Simulation summary

We ran PBEsol on B<sub>3</sub>N<sub>2</sub>As [I-4m2, #119] and found that its elastic modulus C<sub>33</sub> is 520.7 GPa, its elastic modulus C<sub>44</sub> is 253.3 GPa, its Voigt-Reuss-Hill Poisson ratio ν<sub>VRH</sub> is 0.161, its theoretical Vickers hardness (H<sub>v</sub>, empirical model) is 33.77 GPa, its longitudinal sound velocity v<sub>l</sub> (polycrystalline) is 10.94 km/s and its S-wave velocity of the polycrystalline material is 6.951 km/s.

When hexagonal LaCl<sub>3</sub> [P6<sub>3</sub>/m, #176] is calculated with PBE, the elastic modulus C<sub>33</sub> is 64.54 GPa, the elastic modulus C<sub>44</sub> is 22.22 GPa, the Voigt-Reuss-Hill Poisson ratio ν<sub>VRH</sub> is 0.284, the longitudinal sound velocity v<sub>l</sub> (polycrystalline) is 3.774 km/s, the S-wave velocity of the polycrystalline material is 2.072 km/s and the θ<sub>D</sub>^el is 228.1 K. As measured, it has a Debye temperature of 239 K (calorimetric, relaxation calorimetry).

When HfCo<sub>2</sub>Si<sub>2</sub> [I4/mmm, #139] is calculated with PBEsol, the elastic modulus C<sub>33</sub> is 356.6 GPa, the elastic modulus C<sub>44</sub> is 120.5 GPa, the Voigt-Reuss-Hill Poisson ratio ν<sub>VRH</sub> is 0.267, the longitudinal sound velocity v<sub>l</sub> (polycrystalline) is 6.308 km/s, the S-wave velocity of the polycrystalline material is 3.559 km/s and the θ<sub>D</sub>^el is 501.8 K.

When Cs<sub>2</sub>HgO<sub>2</sub> [I4/mmm, #139] is calculated with PBEsol, the elastic modulus C<sub>33</sub> is 59.00 GPa, the elastic modulus C<sub>44</sub> is 7.82 GPa, the Voigt-Reuss-Hill Poisson ratio ν<sub>VRH</sub> is 0.330, the longitudinal sound velocity v<sub>l</sub> (polycrystalline) is 2.479 km/s, the S-wave velocity of the polycrystalline material is 1.248 km/s and the θ<sub>D</sub>^el is 138.1 K.

We ran PBEsol on Ti<sub>2</sub>InGe [P6<sub>3</sub>/mmc, #194] and found that its elastic modulus C<sub>33</sub> is 150.4 GPa, its elastic modulus C<sub>44</sub> is 81.27 GPa, its Voigt-Reuss-Hill Poisson ratio ν<sub>VRH</sub> is 0.289, its longitudinal sound velocity v<sub>l</sub> (polycrystalline) is 5.025 km/s, its S-wave velocity of the polycrystalline material is 2.738 km/s and its θ<sub>D</sub>^el is 341.7 K.

We ran GFN1-xTB (tight binding) on MoSi3C4 [P3m1] and found that its elastic modulus C<sub>33</sub> is 318.2 GPa, its elastic modulus C<sub>44</sub> is 79.18 GPa, its Voigt-Reuss-Hill Poisson ratio ν<sub>VRH</sub> is 0.249, its longitudinal sound velocity v<sub>l</sub> (polycrystalline) is 8.681 km/s, its S-wave velocity of the polycrystalline material is 5.016 km/s and its θ<sub>D</sub>^el is 724.2 K.

When Pb<sub>2</sub>ZnSTe<sub>2</sub> [P-3m1, #164] is calculated with LDA, the elastic modulus C<sub>33</sub> is 85.86 GPa, the elastic modulus C<sub>44</sub> is 24.80 GPa, the Voigt-Reuss-Hill Poisson ratio ν<sub>VRH</sub> is 0.342, the longitudinal sound velocity v<sub>l</sub> (polycrystalline) is 3.286 km/s, the S-wave velocity of the polycrystalline material is 1.608 km/s and the θ<sub>D</sub>^el is 181.3 K.

When TaMoN [P4/nmm, #129] is calculated with PBEsol, the elastic modulus C<sub>33</sub> is 561.0 GPa, the elastic modulus C<sub>44</sub> is 147.6 GPa, the Voigt-Reuss-Hill Poisson ratio ν<sub>VRH</sub> is 0.265, the longitudinal sound velocity v<sub>l</sub> (polycrystalline) is 6.582 km/s, the S-wave velocity of the polycrystalline material is 3.723 km/s and the θ<sub>D</sub>^el is 536.0 K.

When BaAlGeH [P3m1, #156] (-0.8% [0001] uniaxial strain) is calculated with PBEsol, the elastic modulus C<sub>33</sub> is 63.33 GPa, the elastic modulus C<sub>44</sub> is 44.71 GPa, the strain-induced change in total energy is 0.261 meV/atom, the uniaxial stress (+ tensile, − compressive) is -0.436 GPa, the Voigt-Reuss-Hill Poisson ratio ν<sub>VRH</sub> is 0.190 and the longitudinal sound velocity v<sub>l</sub> (polycrystalline) is 4.697 km/s.

When CuInTe2 [I-42d] (at 6 GPa) is calculated with PBEsol, the elastic modulus C<sub>33</sub> is 93.63 GPa, the elastic modulus C<sub>44</sub> is 27.57 GPa, the Voigt-Reuss-Hill Poisson ratio ν<sub>VRH</sub> is 0.385, the longitudinal sound velocity v<sub>l</sub> (polycrystalline) is 3.962 km/s, the S-wave velocity of the polycrystalline material is 1.712 km/s and the θ<sub>D</sub>^el is 192.0 K. Experiment gives CuInTe2 (I-42d) a longitudinal speed of sound of 3.52 km/s (at room temperature, by ultrasonic pulse-echo, on a polycrystal). Experiment gives CuInTe2 (I-42d) at ambient pressure a transverse speed of sound of 1.853 km/s (polycrystal, 295 K, ultrasonic pulse-echo). Experiment gives CuInTe2 (chalcopyrite, I-42d) at ambient pressure a Debye temperature of 195 K. Experiment gives CuInTe2 (I-42d) at ambient pressure a Poisson's ratio of 0.313.

When BaHgO<sub>2</sub> [R-3m, #166] is calculated with PBEsol, the elastic modulus C<sub>33</sub> is 140.1 GPa, the elastic modulus C<sub>44</sub> is 5.27 GPa, the Voigt-Reuss-Hill Poisson ratio ν<sub>VRH</sub> is 0.395, the longitudinal sound velocity v<sub>l</sub> (polycrystalline) is 3.235 km/s, the S-wave velocity of the polycrystalline material is 1.347 km/s and the θ<sub>D</sub>^el is 158.4 K.

When NbSiC<sub>2</sub> [P-4m2, #115] is calculated with PBEsol, the elastic modulus C<sub>33</sub> is 320.8 GPa, the elastic modulus C<sub>44</sub> is 45.29 GPa, the Voigt-Reuss-Hill Poisson ratio ν<sub>VRH</sub> is 0.362, the longitudinal sound velocity v<sub>l</sub> (polycrystalline) is 7.697 km/s, the S-wave velocity of the polycrystalline material is 3.578 km/s and the θ<sub>D</sub>^el is 522.3 K.